Simulation summary

DFT (PBEsol) gives AlAg2MgBa (space group I-4m2) (under uniaxial strain of -0.5% in the [110] direction) a density of states within about 0.2 eV of the Fermi level of 0.564 states/eV per atom, an energy relative to the unstrained cell of 0.047 meV/atom and a uniaxial stress, positive in tension of -0.175 GPa.

HSE12s predicts that TaSiP (space group P4/nmm) has a density of states within about 0.2 eV of the Fermi level of 0.168 states/eV per atom.

r2SCAN meta-GGA gives Mg8SeTe7 (space group Fmm2) (+1.5% biaxial strain in the (100) plane) a hole mass (harmonic mean over directions) of 0.715 m_e, an energy relative to the unstrained cell of 3.001 meV/atom and a mean in-plane stress, positive in tension of 0.988 GPa.

HSE06 hybrid DFT gives Al4Ag2PtRu (space group P4mm) a density of states within about 0.2 eV of the Fermi level of 0.167 states/eV per atom.

DFT (PBEsol) gives In5CdFe (space group Ama2) a magnetic moment of 0.24 μB per atom.

DFT-LDA predicts that ordered SnTe0.25S1.75 (space group P3m1) (+1.5% isotropic strain within the (0001) plane) has an energy relative to the unstrained cell of 4.137 meV/atom and a mean in-plane stress, positive in tension of 1.891 GPa.

HISS+SOC predicts that NiHfSi2 (space group Pmn21) (at the lattice parameters of NiPtSi2) has a computed band gap of 0.00 eV.

r2SCAN meta-GGA gives AgEuSF (space group P4/nmm) a computed band gap of 0.00 eV.

r2SCAN meta-GGA predicts that PdRh4La2As3 (space group P-4m2) has a density of states within about 0.2 eV of the Fermi level of 0.524 states/eV per atom.

rVV10 gives C24H14N2O2Se2 (space group P21/c) a computed band gap of 0.82 eV.

r2SCAN meta-GGA predicts that SrHfN2O8 (space group P-3) has an onset of strong absorption (10 per μm) of 4.667 eV, a reflectance at 589 nm of 9.598 %, a refractive index at 589 nm of 1.898, an extinction coefficient at 589 nm of 0.000, a refractive index at 193 nm of 2.283 and an extinction coefficient at 193 nm of 0.675.

DFT (PBEsol) predicts that Zn3AuCd2 (space group R-3m) (+1% isotropic strain within the (0001) plane) (remark: doubtful) has an energy relative to the unstrained cell of 1.054 meV/atom.

PET-MAD-S 1.6 (machine-learned potential) gives Pd3Si4 (space group R-3m) (+1.2% isotropic strain within the (0001) plane) a volume of 15.9 Å³ per atom.

HSE06 hybrid DFT predicts that Ag2GeSSe2 (space group Cmc21) has a formation energy of -0.29 eV per atom.

PBEsol+SOC predicts that Ru7Rh (space group Fm-3m) has a density of states within about 0.2 eV of the Fermi level of 0.999 states/eV per atom.

DFT (PBEsol) predicts that ScCd2CuTe4 (space group Aem2) has a formation energy of -0.46 eV per atom.

r²SCAN-L predicts that Cd2Pb4Te5Se (space group C2/m) has a computed smallest direct gap of 0.574 eV.

DFT (PBEsol) gives chromium(II) oxide (CrO) (space group P42/mmc) (-1.6% isotropic strain within the (001) plane) a strain normal to the (001) plane of 1.292 %.

r2SCAN meta-GGA predicts that iridium tetrafluoride (IrF4) (space group Fdd2) ((100) plane strained biaxially by +1%, remaining dimensions unchanged) has a mean distance to the nearest neighbour of 1.928 Å, a shortest distance from Ir to its first shell of neighbours of 1.873 Å and a longest distance from Ir to its first shell of neighbours of 2.027 Å.

r2SCAN meta-GGA gives strontium aluminum niobate (Sr2AlNbO6) (space group P4/mmm) (under uniaxial strain of -2% in the [001] direction) a volume of 11.9 Å³ per atom.

PET-MAD-S 1.6 (machine-learned potential) gives AlZn2LiSe4 (space group I-4) a bulk modulus of 50 GPa.

CHGNet 0.3.0 (machine-learned potential) predicts that BiLiSi2O6 (space group R3) has a lowest optical phonon at the zone centre (negative if imaginary) of 116.5 cm⁻¹.

MACE-MPA-0 (machine-learned potential) predicts that Y6CAs2S3 (space group C2/m) has a formation energy of -1.63 eV per atom.

PBEsol+DMFT gives TiCr2Pt9 (space group P4/mmm) a largest lasting moment of a d shell in the paramagnet of 3.656 μB and a largest instantaneous moment of a d shell of 3.872 μB.

HSE06 hybrid DFT predicts that Rh2UGe2 (space group P4/nmm) (remark: not the ground state) has a magnetic moment of 0.49 μB per atom.

WC predicts that CrLiRb2H6 (space group P-3m1) has a volume of 14.9 Å³ per atom.

PBEsol+SOC gives Cu8PtCo2 (space group C2/m) a magnetic moment of 0.29 μB per atom.

HSE06 hybrid DFT gives α-molybdenum monoboride (2 GPa) a volume of 10.1 Å³ per atom. As measured, MoB (I41/amd) at ambient pressure has a volume of 10.23 Å³/atom (diffraction).

DFT (PBEsol) gives ε-cobalt (space group P4132) (-4.5% isotropic strain within the (110) plane) a volume of 10.1 Å³ per atom. Experimentally, unstrained Co (Fm-3m) has a volume of 11.17 Å³/atom (diffraction).

r2SCAN meta-GGA gives RuGe2 (space group C2/m) a density of states within about 0.2 eV of the Fermi level of 0.183 states/eV per atom.

rVV10 predicts that Ti3Te4 (space group R-3m) has a formation energy of -0.38 eV per atom.

evGW@r²SCAN predicts that Mg2CdZnS4 (space group P3m1) has a computed band gap of 3.69 eV.